Computed values

compound & space group & case & experimental value & theory & remark & result \\
\hline
VPtS3Se & P3m1 & spins ferromagnetic & - & TM & - & near-Fermi-level density of states (DOS, window half-width ≈ 0.4 eV) 0.378 states/eV per atom; spin polarization near the Fermi level 74.22 %; maximum local spin moment 1.169 Bohr magnetons \\
Ge1 Te1 & #51 & - & Ge1 Te1 (distorted rock-salt, R3m): refractive index 6 (electronic part, low-frequency (long-wavelength) limit) & rev-vdW-DF2 & - & optical reflectivity at a wavelength of 589 nm 31.49 %; RI at 589 nm 3.401; Im(ñ) at 589 nm 0.698; RI at 193 nm 1.220; Im(ñ) at 193 nm 1.871 \\
antiperovskite Co4N & - & +2.25% (001) biaxial strain & - & SevenNet-l3i5 (machine-learned potential) & - & cell volume per atom 10.5 Å³/atom \\
Co1 Ni1 Pt1 Si3 & #25 & biaxially strained by +1% in the (100) plane, cell otherwise fixed & - & DFT (r2SCAN) & - & nearest-neighbor distance averaged over all atoms 2.334 Å; min. Ni–1NN distance 2.287 Å; longest Ni–neighbour distance in the first coordination sphere 2.531 Å \\
ordered Cs0.5Rb0.5LaO2 & #187 & - & - & optB88-vdW & - & cell volume per atom 20.5 Å³/atom \\
SrZrSe3 & Pnma & +1% uniaxial strain along [001], other dimensions held & - & DFT (r2SCAN) & - & hole conductivity effective mass (directional harmonic mean) 0.408 m₀; energy difference ΔE with respect to the unstrained lattice 0.604 meV per atom; σ (uniaxial, tension positive) 0.830 GPa \\
ZrNbSe2Te2 & P-3m1 & - & - & hybrid DFT (HSE06) & doubtful: it includes the strain energy of another functional's geometry & heat of formation -0.91 eV per atom \\
S3 Sr1 & #41 & +2.4% (001) biaxial strain & - & hybrid DFT (HSE06) & - & cell volume per atom 26.1 Å³/atom \\
Mn1 Ni3 S4 & #215 & - & - & PET-OMat-S (machine-learned potential) & - & compression modulus 50 GPa \\
HfZrSn2S8 & C2/m & -1.2% biaxial strain in the (001) plane & - & DFT (r2SCAN) & - & cell volume per atom 23.2 Å³/atom \\
Nb3 S6 Se2 V1 & #156 & - & - & DFT-LDA & - & near-Fermi-level density of states (DOS, window half-width ≈ 0.4 eV) 0.687 states/eV per atom; spin polarization near the Fermi level -3.10 %; maximum local spin moment 0.712 Bohr magnetons \\
C4H12F2CuN20 & #104 & - & - & r²SCAN+D3(BJ)-ATM & - & heat of formation -0.13 eV per atom \\
NbIr2 & Cmcm & - & - & hybrid DFT (HSE06) & - & calculated bandgap 0.00 eV \\
As2 Ge1 Te4 & #160 & R3m ordered phase, 30% dissimilar pairs & - & vdW-DF2 & doubtful: it includes the strain energy of another functional's geometry & energy relative to the R-3m ordering with 40% unlike pairs -6.874 meV per atom \\
AgIn2F7 & R-3m & -2.25% uniaxial strain along [0001] & - & hybrid DFT (HSE06) & - & energy difference ΔE with respect to the unstrained lattice 2.772 meV per atom; σ (uniaxial, tension positive) -2.565 GPa \\
Al4 Pt2 Ti1 & #166 & - & - & SevenNet-l3i5 (machine-learned potential) & - & compression modulus 142 GPa \\
Ni2 Sb1 Ti1 & #225 & in the unit cell of ZrNi2Sb & - & DFT (r2SCAN) & - & near-Fermi-level density of states (DOS, window half-width ≈ 0.2 eV) 0.485 states/eV per atom; Fermi velocity averaged over the Fermi surface 4.400 10⁵ m/s; maximum local spin moment 0.000 Bohr magnetons \\
Hf1 Mn1 Pt2 & #123 & - & - & DFT (PBEsol) & - & total magnetic moment per atom 0.73 Bohr magnetons per atom \\
Ba1 O6 Pb1 Ti2 & #25 & - & - & hybrid DFT (HSE06) & - & calculated lowest direct band-gap energy E_dir 3.483 eV \\
Ag1 Al1 Cu2 Ni12 & #2 & - & - & DFT (r2SCAN) & - & calculated bandgap 0.00 eV \\
Cs2 H5 In1 & #123 & under uniaxial strain of +1% in the [110] direction & - & HSE06+BSE & - & lowest direct exciton binding energy 0.593 eV \\
trigonal Se & #154 & - & smallest direct gap 1.95 eV (at an unstated temperature) & DFT-LDA & doubtful: it relaxed to a cell whose proportions differ from the given one's by over 8% & calculated lowest direct band-gap energy E_dir 0.217 eV \\
SnTaMoS6 & P3m1 & at 3 GPa & - & M06-SX & - & near-Fermi-level density of states (DOS, window half-width ≈ 0.2 eV) 0.175 states/eV per atom \\
Cr2 Mo3 Nb3 & #71 & - & - & DFT (r2SCAN) & - & crystallographic density Dx 9.003 g/cm^3; nearest-neighbor distance averaged over all atoms 2.612 Å; unit-cell parameter a 3.150 Å; unit-cell parameter b 4.455 Å; cell parameter along the c axis 17.63 Å; mean distance d_avg of the 14 nearest atoms from the Cr site 2.837 Å \\